DFT results

K3Y2PaTe6 in C2/m by r2SCAN+rVV10 => cell volume per atom 35.3 Å³ per atom
CaCu6Au6 in No. 71 by r2SCAN => cell volume per atom 15.6 Å³ per atom
Ac2ZrP2N6 in R-3m by r2SCAN => cell volume per atom 14.1 Å³ per atom
Sr2CoN in No. 123 by r2SCAN+rVV10 => cell volume per atom 25.0 Å³ per atom
C7H3KN2O6 in No. 15 by r2SCAN+rVV10 => cell volume per atom 11.4 Å³ per atom; vs measured: volume 12.21 Å³/atom (298 K, diffraction)
YBiTe in No. 129 by r2SCAN+rVV10 => cell volume per atom 29.5 Å³ per atom
LaNbRuGe2 in No. 119 by r2SCAN => cell volume per atom 19.8 Å³ per atom
Cs2Rb2Sb2O5 in No. 8 by r2SCAN+rVV10 => cell volume per atom 24.7 Å³ per atom
Cs3Rh2O6 in R-3 by r2SCAN => cell volume per atom 19.5 Å³ per atom
YBi2O4Se in P4/mmm by r2SCAN => cell volume per atom 17.1 Å³ per atom
Na3NpF7 in No. 8 by r2SCAN => cell volume per atom 15.0 Å³ per atom
TaSeS in No. 160 by r2SCAN+rVV10 => cell volume per atom 21.0 Å³ per atom
SbAs2Se6 in C2/c by r2SCAN+rVV10 => cell volume per atom 25.3 Å³ per atom
YPt5 in No. 65 by r2SCAN => cell volume per atom 16.6 Å³ per atom
HfRuRhGa in No. 216 by r2SCAN => cell volume per atom 15.1 Å³ per atom
BaCa5Ag6 in No. 65 by r2SCAN => cell volume per atom 26.5 Å³ per atom
NbFeIrGa in F-43m by r2SCAN => cell volume per atom 14.5 Å³ per atom
LiN2HO6 in No. 15 by r2SCAN => cell volume per atom 10.9 Å³ per atom
Ti2TaPd8 in No. 12 by r2SCAN => cell volume per atom 15.1 Å³ per atom
NaSn2VCl8 in No. 10 by r2SCAN+U+rVV10 => cell volume per atom 26.2 Å³ per atom
Na3AlV2O8 in No. 164 by r2SCAN => cell volume per atom 12.0 Å³ per atom
Sr3Mg2In3 in Immm by r2SCAN => cell volume per atom 30.1 Å³ per atom
Ti3CAsN in P-3m1 by r2SCAN => cell volume per atom 11.9 Å³ per atom
Cs2CoO3 in No. 64 by r2SCAN+U => cell volume per atom 21.7 Å³ per atom